First-principles data

formula; symmetry; system; experiment; method; remark; result
hexagonal carborundum (SiC); P63/mmc; -; -; DFT (PBE); doubtful; density of states within about 0.4 eV of the Fermi energy 0.093 states/eV per atom
CaH2O2; P-3m1; sheet, 3 layers; -; r²SCAN+D3(BJ); -; me* 0.79 m_e
orthorhombic In2Al2PAs3; Amm2; -; -; MACE-MPA-0 (machine-learned potential); -; bulk modulus 68 GPa
orthorhombic BAl2InSb2As2; Amm2; -; -; r2SCAN meta-GGA; -; cell volume per atom 24.7 Å^3/atom
rhombohedral ZnInAlO4; R3m; (11-20) face, 8.2 Å thick film; -; SevenNet-l3i5 (machine-learned potential); -; surface energy 1.03 J/m^2
CSi5; C2/m; -; -; GFN1-xTB (tight binding); -; "transverse sound velocity vt of the polycrystalline aggregate 4.789 km/s; Debye temperature from elastic wave velocities 610.6 K"
trigonal Ta4CN; P-3m1; B_C defect, 1-in-4 replacement; -; DFT (PBEsol); -; "length of lattice vector a 3.099 Å; unit cell dimension c 9.741 Å; mean distance between the dopant and its 6 nearest neighbours 2.204 Å; change in cell volume per atom 0.685 %"
trigonal ordered Cd0.5Zn0.5Te; P3m1; (11-20) face, 6.6 Å thick film; -; r²SCAN+D3(BJ); -; calculated E_gap 2.31 eV
monoclinic In2GaAlO6; Cm; neutral Al_In defect (7-fold site), 30 atoms per supercell, pure elements as reference; -; DFT (PBEsol); -; energy of formation -3.27 eV
trigonal Sc9Al9SN17; P31m; -; -; DFT-LDA; -; largest atomic spin magnetic moment 0.095 μB
rhombohedral magnesium silicon nitride (MgSiN2); R3m; (11-20) face, 9.3 Å thick film; bulk MgSiN2 (wurtzite-type superstructure, orthorhombic, Pna21): band gap 5.6 eV (powder, X-ray absorption and emission spectroscopy); HSE06@PBE; -; calculated E_gap 2.84 eV
SnZnSeTe; R3m; (11-20) surface, 4.1 Å film; -; DFT (PBEsol); -; CBM depth below vacuum 3.53 eV
Ge3Si; Cm; -; -; DFT (PBEsol); -; heat of formation 0.03 eV per atom
trigonal NbSiC2; P3m1; P_Si defect (site 1 of 3), 1-in-9 replacement; -; AM05; -; density of states within about 0.4 eV of the Fermi energy 0.373 states/eV per atom
monoclinic In3Ga2AlN6; Cm; Ge_Ga defect (site 1 of 2), 1-in-6 replacement; -; r2SCAN meta-GGA; -; substitution energy 1.54 eV
tetragonal BaSrZrPbO6; P42/mmc; -; -; DFT (PBEsol); doubtful; mh* (harmonic average over directions) 1.179 m_e